First-principles data

HSE06@PBE gives hexagonal indium aluminum oxide (InAlO₃) [P6₃/mmc, #194] a theoretical band gap of 3.99 eV.

MACE-MPA-0 (machine-learned potential) predicts that alpha-cobalt has a volume of 10.9 Å³ per atom. As measured, it has a volume of 11.08 Å³/atom (diffraction).

PBE gives Ge4S2SeTe [Pm] (-1% biaxial strain in the (001) plane) a hole mass (harmonic mean over directions) of 0.541 m_e.

PW91 predicts that K4BiNbCl12 [R-3m] (remark: doubtful) has a mean electron mass of 2.83 electron masses.